* NaLuPoTe (R3m), 1 + 1 superlattice: MS0 atomic volume 31 A^3/atom
* tetragonal LaTi2Mn3 (#123): MACE-MPA-0 (machine-learned potential) atomic volume 17 A^3/atom
* cubic Zn2PbO4 (#227): HSE06 atomic volume 12 A^3/atom
* WZ AlAs: PET-MAD-S 1.6 (machine-learned potential) atomic volume 23 A^3/atom; vs experiment: AlAs (F-43m): volume = 22.67 Å³/atom (diffraction)
* tetragonal TiTa2Mn (#123): LDA atomic volume 15 A^3/atom
* orthorhombic KSe (#64): r²SCAN atomic volume 35 A^3/atom
* tetragonal CuAuMnGeSe4 (#82): vdW-DF2 atomic volume 27 A^3/atom
* tetragonal Y2PdAg (#123), ε_biax = -2% in the (110) plane: PBEsol atomic volume 21 A^3/atom